Computed values

Within GW (G0W0@PBE), ε-FeSi (space group P213) (at 4 GPa) (remark: doubtful: the step to a band edge, which was taken from another method's bands, may not hold here) is found to have a computed band gap of 0.2 eV. As measured, FeSi (ε, B20, P213) at ambient pressure has a band gap of 0.06 eV. Al3PAs2 (space group I-4m2) (-2.25% uniaxial strain along [100], other dimensions held) was studied in PET-OMat-S (machine-learned potential), where its strain energy Es equals 4.941 meV atom⁻¹ and its uniaxial stress (+ tensile, − compressive) equals -3.182 GPa. Within PBEsol, Ir3Ru4 (space group P3m1) (at 12 GPa) is found to have a cell volume per atom of 13 A^3/atom. L10 NiFe (space group P4/mmm) was studied in PBE, where its cell volume per atom equals 11 A^3/atom. When it is measured, the volume is 11.49 Å³/atom (diffraction).